crystal & symmetry & measured & theory & remark & formation enthalpy [eV per atom] \\
\hline
HfNbSiGeO8 & I-4m2 & - & LDA & - & -2.96 \\
Fe2Co2Pt & I4mm & - & LDA & doubtful & 0.00 \\
monoclinic SnPTe3 & #14 & - & r2SCAN & doubtful: it includes the strain energy of another functional's geometry & -0.03 \\
full-Heusler MnFe2Si & - & - & MACE-MPA-0 (machine-learned potential) & - & -0.34 \\
orthorhombic V3WO8 & #65 & - & LAK & doubtful: it includes the strain energy of another functional's geometry & -2.68 \\
Ga2Al3Sb4As & R3m & - & PBE & - & -0.20 \\
CuFe & R-3m & CuFe (alloy, Fm-3m): formation enthalpy 25.99 kJ/mol, or 0.1347 eV/atom (DSC heat of decomposition into Fe and Cu) & MACE-MPA-0 (machine-learned potential) & - & 0.14 \\
orthorhombic Sn2HfSiO8 & #35 & - & PBEsol & - & -2.42 \\